DFT results

At the hybrid DFT (HSE06) level, the (100) surface of BaGa3Al (I4mm) (6.8 Å film) (remark: doubtful: it includes the strain energy of another functional's geometry) shows a surface formation energy of 0.78 J/m2.

At the hybrid DFT (HSE06) level, As substituting for N in Mg2NF (I41/amd) (1 in 10) shows a lattice constant a of 4.252 angstrom, a lattice parameter c of 10.30 angstrom, a mean dopant–neighbour distance over the 6 closest atoms of 2.439 angstrom and a relative change in mean atomic volume of 6.481 %.

According to DFT (PBEsol), an Y₃ZnGa₃Ge₂(101̄0) slab (P6̄2m) (18.3 Å thin film) has an electron work function of 3.10 eV.

At the rev-vdW-DF2 level, a substitutional Si impurity at the As site (4-fold site) in Ca₂MgRh₄As₃ (P4̄m2) (substitution level 1/12) shows a DOS near EF (about ±0.4 eV) of 0.458 states/eV per atom.

According to r2SCAN+rVV10, a K₂LiScCl₆(100) slab (I4/m) (10.3 Å thin film) has a surface formation energy of 0.41 J/m2.

According to DFT (r2SCAN), Cd2SiO4 (Fddd) has a lattice constant a of 6.013 angstrom, a cell length b of 9.815 angstrom and a lattice parameter c of 11.87 angstrom. When Cd2SiO4 (Fddd) is measured, a = 6.011 Å (single crystal, single-crystal X-ray diffraction, on the paper's own axes).

At the DFT (r2SCAN) level, AcHO₂ (P2₁/m) shows an atomic volume of 15.0 Å³/atom.

At the PBEsol+DMFT level, a (111) film of TaRh3 (about 11 Å thick, with Co for the outermost Rh) shows a computed bandgap energy of 0.00 eV.

According to DFT (r2SCAN), neutral interstitial As in La₄BiAs₂ (P2₁/m) (28-atom simulation cell) has a maximum host-atom displacement Δr_max of 0.991 angstrom.

At the HSE12 level, the (11-20) surface of CaLaPTe (R3m) (10.8 Å film) shows an electron affinity of 2.82 eV.

At the r2SCAN+D3(BJ)-ATM level, a neutral interstitial B atom in TiCu₂Ge (P4/mmm) (vs. pure elements, 32 atoms/cell) shows an E_form of 0.49 eV.

According to hybrid DFT (HSE06), a neutral vacancy on the Sb sublattice (3-fold site) in Sb₃O₄Cl (P2/c) (32-atom simulation cell) has a computed width of the largest electronic gap close to EF of 1.632 eV, a computed E_gap (HOMO-LUMO) of 1.222 eV, a net spin magnetic moment per cell of 1 μ_B and a largest on-site spin moment of 0.153 μ_B.

According to vdW-DF-C09, a substitutional Cu impurity at the vanadium site in tetragonal LaVO₄ (I4₁/amd) (substitution level 1/6) (remark: doubtful: it includes the strain energy of another functional's geometry) has a substitution energy of 11.91 eV.

At the hybrid DFT (HSE06) level, Bi substituting for Y in Y2HfN3 (I4/mmm) (1 in 10) (remark: doubtful: it includes the strain energy of another functional's geometry) shows a substitution energy of 6.44 eV.

At the DFT (PBEsol) level, Ga₄NAs₂Sb (I4̄2m) shows a formation energy per atom of -0.21 eV per atom.

At the optB88-vdW level, a neutral H interstitial in In6N5As (Cm) (36-atom cell, from the pure elements) (remark: doubtful: it includes the strain energy of another functional's geometry) shows an E_form of 0.55 eV.